Crystal; Space group; Method; Volume [Å³/atom]; lab value
NbPdAu2 intermetallic; #123; DFT (r2SCAN); 16.7; -
strontium nickel oxide (Sr18Ni13O42); #1; r²SCAN+U; 12.7; -
hcp praseodymium; -; DFT (r2SCAN); 37.4; volume = 34.51 Å³/atom (diffraction)
strontium indium gallium selenide (Sr2InGaSe5); #36; r²SCAN+rVV10; 26.2; -
Mg4PdCu intermetallic; #97; DFT (r2SCAN); 18.3; -
barium gold nitride (Ba2AuN2); #15; DFT (r2SCAN); 24.9; -
C14H10ClN3O3S; #2; r²SCAN+rVV10; 10.8; -
SrCa2LaCu intermetallic; #123; DFT (r2SCAN); 38.7; -
La4Ni3Cu intermetallic; #25; DFT (r2SCAN); 23.3; -
silver nickel manganese sulfide (Ag2NiMn2S6); #12; DFT (r2SCAN); 19.8; -
Li2TeO3 (lithium tellurite); #15; r²SCAN+rVV10; 13.1; Li2TeO3 (C2/m): volume = 27.53 Å³/atom (diffraction)
La2PtAl6 intermetallic; #164; DFT (r2SCAN); 20.6; -
Zn3I2Cl4; #115; r²SCAN+rVV10; 27.5; -
YFeAl5 intermetallic; #123; DFT (r2SCAN); 17.5; -
KLiSb2S4; #63; DFT (r2SCAN); 23.6; -
TaC2H6SeCl5; #36; r²SCAN+rVV10; 17.0; -
MoFeRh14 intermetallic; #123; DFT (r2SCAN); 13.8; -
Zr4Ti intermetallic; #72; DFT (r2SCAN); 22.1; -
thallium silver hafnium telluride (Tl2Ag2HfTe4); #12; r²SCAN+rVV10; 29.1; -
rubidium lithium ytterbium chloride (Rb2LiYbCl6); #225; r²SCAN+rVV10; 26.3; -
YAu2Zn9; I41/amd; DFT (r2SCAN); 16.0; -
NbMn4In intermetallic; #216; DFT (r2SCAN); 14.8; -
ErNb6Sn5; R-3m; DFT (r2SCAN); 20.8; volume = 20.46 Å³/atom (293 K, diffraction)
lanthanum palladium indium oxide (La2PdInO6); #14; DFT (r2SCAN); 13.7; -
Tl2MnI5; P1; r²SCAN+U+rVV10; 38.8; -
La3MgGa2 intermetallic; #123; DFT (r2SCAN); 28.4; -
C12H17NO4; #2; r²SCAN+rVV10; 8.2; -
rubidium thallium actinium fluoride (Rb2TlAcF8); #10; DFT (r2SCAN); 18.1; -
SrCaCuGeSi2; #69; DFT (r2SCAN); 21.9; -
double perovskite Eu2MgIrO6; -; DFT (r2SCAN); 11.9; -
YHfCu2Ga2; P-6m2; DFT (r2SCAN); 17.7; -
NbP2O7 (niobium(IV) pyrophosphate); #4; DFT (r2SCAN); 14.1; NbP2O7 (Pa-3): volume = 13.20 Å³/atom (diffraction)